{"compound": "hafnium aluminum silicide (Hf2Al6Si)", "space_group": "C2/m, No. 12", "method": "r²SCAN", "V/N [A^3/atom]": 16.9}
{"compound": "lithium nickel oxide (Li6Ni2O7)", "space_group": "P-1, No. 2", "method": "r2SCAN+U", "V/N [A^3/atom]": 8.4}
{"compound": "zirconium rhodium silicide (Zr2RhSi)", "space_group": "Pmc2_1, No. 26", "method": "r²SCAN", "V/N [A^3/atom]": 18.3}
{"compound": "Ta4SiSe8", "space_group": "F-43m", "method": "r²SCAN", "V/N [A^3/atom]": 21.6}
{"compound": "Nb3V intermetallic", "space_group": "Cmcm, No. 63", "method": "r²SCAN", "V/N [A^3/atom]": 17.2}
{"compound": "La4Pd3Ga intermetallic", "space_group": "Pmm2, No. 25", "method": "r²SCAN", "V/N [A^3/atom]": 26.3}
{"compound": "CuClF4", "space_group": "P2/c, No. 13", "method": "r2SCAN+rVV10", "V/N [A^3/atom]": 14.4}
{"compound": "GdHAt2", "space_group": "P6_3/mmc, No. 194", "method": "r2SCAN+rVV10", "V/N [A^3/atom]": 28.8}
{"compound": "lanthanum aluminum germanide (LaAl3Ge2)", "space_group": "P6_3/mmc, No. 194", "method": "r²SCAN", "V/N [A^3/atom]": 20.1}
{"compound": "Yb2In intermetallic", "space_group": "Pnma, No. 62", "method": "r²SCAN", "V/N [A^3/atom]": 29.1}
{"compound": "hafnium gallium antimonide (Hf10Ga3Sb3)", "space_group": "P-62m, No. 189", "method": "r²SCAN", "V/N [A^3/atom]": 20.5}
{"compound": "YCuGa3 intermetallic", "space_group": "I-4m2, No. 119", "method": "r²SCAN", "V/N [A^3/atom]": 17.5}
{"compound": "TaNb3Mo intermetallic", "space_group": "Cm, No. 8", "method": "r²SCAN", "V/N [A^3/atom]": 17.5}
{"compound": "CaMg2Pd intermetallic", "space_group": "Cmcm, No. 63", "method": "r²SCAN", "V/N [A^3/atom]": 23.1}
{"compound": "palladium copper antimonide (Pd6CuSb)", "space_group": "P4/mmm, No. 123", "method": "r²SCAN", "V/N [A^3/atom]": 15.2}
{"compound": "YSiF7", "space_group": "P2_1/c, No. 14", "method": "r²SCAN", "V/N [A^3/atom]": 12.2}
{"compound": "C-type Ce2O3", "method": "r2SCAN+U", "V/N [A^3/atom]": 17.7, "experimental value": "Ce2O3 (P321): volume 15.80 Å³/atom (diffraction)"}
{"compound": "rubidium lithium dysprosium oxide (RbLiDy2O4)", "space_group": "Cmcm, No. 63", "method": "r²SCAN", "V/N [A^3/atom]": 14.5}
{"compound": "Zr6PtBi intermetallic", "space_group": "Pm-3, No. 200", "method": "r²SCAN", "V/N [A^3/atom]": 21.5}
{"compound": "yttrium copper oxide (Y4CuO7)", "space_group": "C2/m, No. 12", "method": "r2SCAN+U", "V/N [A^3/atom]": 12.9}
{"compound": "NiCrAsO6", "space_group": "P42nm", "method": "r2SCAN+U", "V/N [A^3/atom]": 9.3}
{"compound": "titanium molybdenum sulfide (TiMo2S4)", "space_group": "C2/m, No. 12", "method": "r²SCAN", "V/N [A^3/atom]": 16.8}
{"compound": "Eu3As2S8", "space_group": "R-3c, No. 167", "method": "r2SCAN+rVV10", "V/N [A^3/atom]": 25.0, "experimental value": "volume 26.34 Å³/atom (293 K, diffraction)"}
{"compound": "Cr4Ru intermetallic", "space_group": "I4/m, No. 87", "method": "r²SCAN", "V/N [A^3/atom]": 13.0}
{"compound": "VWNiIr intermetallic", "space_group": "Pmmm, No. 47", "method": "r²SCAN", "V/N [A^3/atom]": 13.3}
{"compound": "yttrium silver sulfide (Y2AgS)", "space_group": "Cmcm, No. 63", "method": "r²SCAN", "V/N [A^3/atom]": 23.1}
{"compound": "rubidium silver copper selenide (RbAg2CuSe2)", "space_group": "Pnnm, No. 58", "method": "r2SCAN+rVV10", "V/N [A^3/atom]": 25.4}
{"compound": "β-WB", "method": "r²SCAN", "V/N [A^3/atom]": 10.3, "experimental value": "WB (I41/amd): volume 10.27 Å³/atom (diffraction)"}
{"compound": "YIn3Cl6", "space_group": "P21/c", "method": "r2SCAN+rVV10", "V/N [A^3/atom]": 29.8}
{"compound": "K2AgYbCl6", "space_group": "R-3m", "method": "r2SCAN+rVV10", "V/N [A^3/atom]": 28.3}
{"compound": "Ba4Eu4Zn3PtO15", "space_group": "P6_3mc, No. 186", "method": "r²SCAN", "V/N [A^3/atom]": 14.7, "experimental value": "volume 14.76 Å³/atom (diffraction)"}
{"compound": "V15Pt", "space_group": "Pm-3m", "method": "r²SCAN", "V/N [A^3/atom]": 13.4}